[MACE-MPA-0 (machine-learned potential)] digadolinium carbide (Gd2C) in #166, uniaxially strained by -3% along [0001]: volume = 23.1 Å^3/atom
[PET-MAD-S 1.6 (machine-learned potential)] 21R-SiC in R3m, -3% uniaxial strain along [1-100]: volume = 10.1 Å^3/atom; vs expt.: unstrained SiC (P3m1): volume = 10.35 Å³/atom (diffraction)
[MACE-MPA-0 (machine-learned potential)] alpha-Ga4GeO8, uniaxially strained by +3% along [010]: volume = 11.4 Å^3/atom; vs expt.: unstrained Ga4GeO8 (C2/m): volume = 10.84 Å³/atom (diffraction)
[DFT (PBEsol)] Ce2O2Cl5 in Cmmm: volume = 26.1 Å^3/atom
[PET-OMat-S (machine-learned potential)] BaCaCu8P4 in C2/m, +1.5% biaxial strain in the (100) plane: volume = 16.9 Å^3/atom
[PET-MAD-S 1.6 (machine-learned potential)] Pd2Pt6Ga in Imm2: volume = 15.1 Å^3/atom
[GFN1-xTB (tight binding)] RhCu7 in #187: volume = 15.1 Å^3/atom
[DFT (r2SCAN)] cubic perovskite cesium magnesium fluoride: volume = 14.8 Å^3/atom